DFT results

Pb₃SeTe₂ (P3̄m1)
functional: DFT-r2SCAN
mean atomic volume: 33.0 A^3/atom

CoFe₃ (Immm), biaxial ε_∥ = +1.5%, (010) plane
functional: MEAM (force field)
elastic strain energy: 5.929 meV per atom
direction-averaged in-plane stress σ_ip (positive for tension): 5.269 GPa

NiCoSi₂ (P2₁), fixed CoPtSi₂ cell
functional: LAK
N(E) within ~0.2 eV of E_F: 0.468 states/eV per atom

HgCdSeTe (R3m)
functional: DFT-PBEsol
crystallographic density D_x: 6.842 g/cc
mean NN distance: 2.687 Å
unit-cell parameter a: 4.472 Å
unit-cell parameter c: 21.84 Å
avg. NN distance at the Cd site (4 neighbors): 2.742 Å

NaScS2 (P63/mmc)
functional: DFT (LDA)
bulk modulus B: 61 GPa

A15 AlNb₃ (Pm3̄n), under 4.5 GPa
functional: WC
N(E) within ~0.2 eV of E_F: 1.488 states/eV per atom

ordered SrMn₂Si₁.₅Ge₀.₅ (Amm2), under 6 GPa
functional: DFT-HSE06
calculated VBM–CBM gap: 0.00 eV

Co2IrNi3Ga2 (P-4m2)
functional: DFT-r2SCAN
ΔE_f: -0.20 eV per atom

PdSiS (Pca2₁)
functional: PBEsol+DMFT
largest persistent d-electron local moment in the paramagnet: 0.000 μB
max. instantaneous d moment: 0.852 μB

WLa₄As₂Te (P2/m)
functional: DFT-PBEsol
θ_D from elastic constants: 219.1 K

K2TaBr6 (Fm-3m)
functional: DFT-HSE06
N(E) within ~0.2 eV of E_F: 0.914 states/eV per atom

ZnPb₂SSe₂ (Cmc2₁)
functional: DFT-PBEsol
hole effective mass m_h* harmonically averaged over directions: 0.358 mₑ

AlPTe2Se2 (P1)
functional: DFT-PBEsol
remark: without LO-TO splitting
maximum zone-center phonon frequency (no LO-TO splitting): 388 cm^-1

BiTe (Fm-3m), -1.5% biaxial strain in the (001) plane
functional: GFN1-xTB (tight binding)
mean atomic volume: 29.9 A^3/atom
experimental value: unstrained BiTe (Fm-3m): volume = 33.85 Å³/atom (diffraction)

PdNi₂Co (P4/mmm)
functional: DFT-PBEsol
net spin moment: 0.82 μ_B/atom

SnBr₂ (Pnma), +3% [001] uniaxial strain, lateral dimensions fixed
functional: DFT (LDA)
electron effective mass m*: 0.45 mₑ